DFT results

[DFT-r2SCAN] hexagonal ZrN (#194), ε_biax = +3% in the (0001) plane, all other strains zero: density of states within about 0.2 eV of the Fermi level = 0.250 states/eV per atom
[DFT-PBEsol] rhombohedral ZnPbSe2 (#166), ε_biax = -3.6% in the (0001) plane, all other strains zero (remark: doubtful): density of states within about 0.2 eV of the Fermi level = 0.082 states/eV per atom
[BLYP] CaF2-type NiSi2, +2% isotropic strain within the (001) plane: density of states within about 0.2 eV of the Fermi level = 0.324 states/eV per atom, mean Fermi velocity = 7.247 10⁵ m/s, energy relative to the unstrained cell = 3.522 meV/atom, mean in-plane stress, positive in tension = 2.292 GPa
[DFT-PBE] La2AuAgAl6 (P4mm), +2% uniaxial strain along [010], other dimensions held: density of states within about 0.2 eV of the Fermi level = 0.265 states/eV per atom
[r2SCAN+rVV10] tetragonal PdNd2O4 (#139): density of states within about 0.2 eV of the Fermi level = 2.390 states/eV per atom, largest spin moment on one atom = 0.028 μB
[DFT (LDA)] monoclinic AlNiCo (#8): density of states within about 0.2 eV of the Fermi level = 1.031 states/eV per atom, spin polarisation near the Fermi level = -12.70 %, largest spin moment on one atom = 0.340 μB
[DFT-PBEsol] MnTa2W2Cr (C2/m): density of states within about 0.2 eV of the Fermi level = 1.200 states/eV per atom, spin polarisation near the Fermi level = 18.66 %, largest spin moment on one atom = 0.614 μB
[DFT-PBEsol] Co (Fm-3m): density of states within about 0.2 eV of the Fermi level = 1.140 states/eV per atom, mean Fermi velocity = 3.758 10⁵ m/s, spin polarisation near the Fermi level = -73.03 %, shear modulus (Hill average) = 116.9 GPa, Young's modulus (Hill average) = 302.2 GPa, elastic constant C11 = 333.8 GPa [measured: Young's modulus 199.7 GPa (β (fcc), 298 K), C11 225 GPa (298 K); Co (P63/mmc): shear modulus 76.532 GPa]